DFT results

formula; space group; case; observed; method; remark; result
AsCrP; C2/m; under +3% shear between [010] and [001]; -; GGA-PBEsol; -; "mean distance to the nearest neighbour 2.341 Å; shortest distance from As to its first shell of neighbours 2.442 Å; longest distance from As to its first shell of neighbours 2.800 Å"
BN₄Sb₂Y; Cm; at 6 gigapascals; -; MACE-MPA-0 (machine-learned potential); -; volume 13 Å³/atom
Hg₃STe₂; P3m1; -; -; Stillinger-Weber (force field); -; bulk modulus 49 GPa
AgCuIn2; Pmm2; -; -; MACE-MPA-0 (machine-learned potential); -; bulk modulus 40 GPa
MoGeSi; I4mm; +2.4% biaxial strain in the (110) plane, other dimensions held; -; GGA-PBEsol; -; "density of states within about 0.2 eV of the Fermi level 0.167 states/eV per atom; mean Fermi velocity 4.071 10⁵ m/s; energy relative to the unstrained cell 23.97 meV/atom; mean in-plane stress, positive in tension 10.70 GPa"
C40 niobium disilicide; -; -; -; PBE+rVV10L; -; density of states within about 0.2 eV of the Fermi level 0.391 states/eV per atom
GeSi₅; Pmma; at 1.5 gigapascals; -; Tersoff (force field); without LO-TO splitting; highest zone-center phonon 542 cm-1
Ba₂Bi₄MnRu; I4̄m2; -; -; MACE-MPA-0 (machine-learned potential); -; formation energy -0.3 eV/atom
Pt₆Ta₅Ti; P2/m; at 12 gigapascals; -; r2SCAN+rVV10; -; density of states within about 0.4 eV of the Fermi level 0.548 states/eV per atom
ZnTe; F-43m; -; a = 6.102 Å (300 K), density = 5.64 g/cm³ (zincblende); GGA-PBE; -; "lattice constant a 6.180 Å; density 5.430 g/cm³; mean distance to the nearest neighbour 2.676 Å; shortest distance from Te to its first shell of neighbours 2.676 Å; longest distance from Te to its first shell of neighbours 2.676 Å"
rutile-type zirconium(IV) oxide; P4₂/mnm; -; ZrO2 (P21/c): volume = 11.74 Å³/atom (diffraction); WC; -; volume 13 Å³/atom
h-zirconium ruthenium phosphide; -; -; -; GGA-PBEsol; -; formation energy -1.2 eV/atom
MgO₄Sn₃; P4mm; -; -; PBE+D3(BJ); -; hole mass (harmonic mean over directions) 1.110 m_e
MgAl2SiO6; P-3m1; -; -; r2SCAN0; -; theoretical band gap 4.4 eV
lead(II) zirconate; P4mm; (100) plane strained biaxially by +3.6%, remaining dimensions unchanged; -; r²SCAN; -; "energy relative to the unstrained cell 29.57 meV/atom; mean in-plane stress, positive in tension 7.825 GPa"
bismuth cobaltate; R3c; -; BiCoO3 (tetragonal perovskite, P4mm): band gap = 1.7 eV (powder, soft X-ray emission and absorption); r²SCAN; -; theoretical band gap 0.5 eV
Hf3WO8; Pmmm; +1% biaxial strain in the (001) plane; -; WC; doubtful: the average over energy may be far from the value at the Fermi level itself, and can even change the other way; density of states within about 0.4 eV of the Fermi level 0.400 states/eV per atom
S₄SnZr; P3m1; -; -; AM05; -; theoretical smallest direct gap 1.613 eV
MoO₈V₃; C2/m; (001) in-plane biaxial strain of -0.75%; -; SevenNet-l3i5 (machine-learned potential); -; volume 11 Å³/atom
CaCdO₆Zn₄; Cm; -; -; r²SCAN; doubtful: it includes the strain energy of another functional's geometry; formation energy -1.7 eV/atom
MnPtNi2; Pmm2; -2.4% biaxial strain in the (010) plane, other dimensions held; -; GGA-PBE; -; "mean distance to the nearest neighbour 2.492 Å; shortest distance from Pt to its first shell of neighbours 2.541 Å; longest distance from Pt to its first shell of neighbours 2.707 Å"
KO₆ScZr₂; Amm2; -; -; DFT-LDA; doubtful: it includes the strain energy of another functional's geometry; formation energy -3.4 eV/atom
Co₃Ni₃Pd₄; Cm; uniaxial [100] strain of -2.4%; -; DFT-LDA; -; "density of states within about 0.2 eV of the Fermi level 1.224 states/eV per atom; spin polarisation near the Fermi level -74.02 %; largest spin moment on one atom 1.822 μB"
Cd₂SeSnTe₂; Imm2; -; -; GGA-PBE; -; volume 28 Å³/atom
MgNb2O6; P-421m; -; MgNb2O6 (Pbcn): optical gap = 4.2 eV (single crystal, 15 K, optical absorption edge); r²SCAN; -; theoretical smallest direct gap 2.978 eV
MnSiN2; Pna21; +2.4% biaxial strain in the (001) plane; -; r²SCAN; -; magnetic moment 0.0 μB/atom
C₂Ge₂Si₃Ta; Cmm2; at 5 gigapascals; -; GGA-PBEsol; -; volume 15 Å³/atom
BaO₆SnTi₂; Amm2; -; -; r²SCAN; -; theoretical band gap 1.9 eV
beta-mercury(II) sulfide; -; -; HgS (F-43m): highest zone-centre phonon = 177 cm⁻¹ (film, optical spectra); MACE-MPA-0+D3(BJ) (machine-learned potential); without LO-TO splitting; highest zone-center phonon 169 cm-1
Cd₂SSe; P4̄m2; (001) in-plane biaxial strain of +3%; -; vdW-DF-cx; -; "energy relative to the unstrained cell 5.749 meV/atom; mean in-plane stress, positive in tension 1.107 GPa"
Al₅W; P6₃22; uniaxial [0001] strain of +1.6%; -; LAK; -; volume 15 Å³/atom
BeCd₂S₂Se; P3m1; -; -; PET-OMAD-S (machine-learned potential); without LO-TO splitting; highest zone-center phonon 588 cm-1